Computed values

Crystal; Space group; lab value; Theory; Volume [Å³ per atom]
tetragonal Si2GeC; No. 115; -; GFN1-xTB (tight binding); 16.3
cubic perovskite BaNbO3; No. 221; volume 13.18 Å³/atom (diffraction); SevenNet-l3i5 (machine-learned potential); 14.3
AgGaSeS; I212121; -; SevenNet-l3i5+D3(BJ) (machine-learned potential); 22.9
orthorhombic In4P3As; No. 24; -; PET-MAD-S 1.6+D3(BJ) (machine-learned potential); 26.0
tetragonal TiCoCuAl; No. 99; -; SevenNet-0 (machine-learned potential); 13.1
orthorhombic PtNiGe2; No. 26; -; PET-OMat-S (machine-learned potential); 15.2
HfZrTi2O8; Pmmm; -; DFT-PBE; 11.8
tetragonal AcOCl; No. 129; volume 21.31 Å³/atom (diffraction); DFT-PBEsol; 20.8
monoclinic K2TlLi3I3Br3; No. 8; -; DFT-PBEsol; 30.0
cubic V4GaS8; -; volume 17.34 Å³/atom (diffraction); SevenNet-l3i5 (machine-learned potential); 17.7
rhombohedral WMoN; No. 160; -; DFT-PBEsol; 11.8
monoclinic Al6P3Sb2As; No. 6; -; PET-MAD-S 1.6 (machine-learned potential); 23.7